Calculated properties

Q: What does PET-MAD-S 1.6 (machine-learned potential) give for TiNb2TaC4 (P2/m) (-0.8% biaxial strain in the (010) plane)?
A: The volume per atom is 10.8 Å^3/atom.

Q: What does LAK give for rhombohedral NaAgCl2 (R-3m, no. 166)?
A: The volume per atom is 22.3 Å^3/atom.

Q: What does DFT-PBEsol give for cubic In4Sb3As (P-43m, no. 215)?
A: The volume per atom is 33.0 Å^3/atom.

Task: estimate the revPBE+D3(BJ) result for trigonal LiBSe2 (P3m1, no. 156).
Answer: volume per atom 17.3 Å^3/atom

Q: What does DFT-PBEsol give for rhombohedral InGaAl2O6 (R3, no. 146)?
A: The volume per atom is 9.8 Å^3/atom.

Q: What does DFT-PBEsol give for Sr4MoFe3O12 (P4/mmm)?
A: The volume per atom is 11.5 Å^3/atom.

Task: estimate the SevenNet-l3i5 (machine-learned potential) result for MnFeCo3Ni3 (P4mm) (+2.25% biaxial strain in the (001) plane).
Answer: volume per atom 11.1 Å^3/atom

Q: What does rigid-ion Morse (force field) give for GeSi3O8 (P3)?
A: The volume per atom is 17.6 Å^3/atom.

Task: estimate the DFT-PBE result for hexagonal ZrSiC2 (P63mc, no. 186) (at 6 GPa).
Answer: volume per atom 13.0 Å^3/atom

Q: What does vdW-DF give for Nb3Te4 (P63/m)?
A: The volume per atom is 28.0 Å^3/atom.
Experiment gives it a volume of 25.69 Å³/atom (diffraction).

Q: What does PET-OMAD-S (machine-learned potential) give for trigonal Al3PAs2 (P3m1, no. 156)?
A: The volume per atom is 22.0 Å^3/atom.

Task: estimate the DFT-PBEsol result for cubic WRu2Al (Fm-3m, no. 225).
Answer: volume per atom 14.0 Å^3/atom